Calculated properties

At the DFT-r2SCAN level, ordered GaP0.5As0.5 in Cm (under biaxial strain of +1% in the (010) plane) shows a static dielectric constant of 13.

According to r2SCAN+D4, RbMg4Bi3 in P4/mmm (remark: doubtful) has a static dielectric constant of 15.

According to DFT-PBEsol, YZrTaO6 in P-31c has a static dielectric constant of 26.

At the DFT-PBEsol level, PNbO4 in C2/c shows a static dielectric constant of 28.

At the DFT-PBEsol level, BaFI in P4/nmm (fixed BaFBr cell) shows a static dielectric constant of 8. In the lab, unstrained BaFI (P4/nmm) shows a static permittivity of 8.8.

At the DFT-PBEsol level, Li2ZnBr2I2 in P1 shows a static dielectric constant of 6.

According to DFT-PBEsol, InGaAl2O6 in Cm has a static dielectric constant of 15.

At the DFT-PBEsol level, LaScO3 in R-3c (on the lattice of LaAlO3) shows a static dielectric constant of 51. As measured, unstrained LaScO3 (Pnma) has a static permittivity of 30 (298 K).

According to DFT-PBEsol, Na5NpO6 in C2/m (+2.25% biaxial strain in the (100) plane) has a static dielectric constant of 15.

At the DFT-PBEsol level, AuVF6 in R-3 (remark: doubtful) shows a static dielectric constant of 16.

At the DFT-PBEsol level, AlB2N3 in Cmc21 shows a static dielectric constant of 9.

At the DFT-PBEsol level, LiTaIrAl in F-43m shows a static dielectric constant of 33.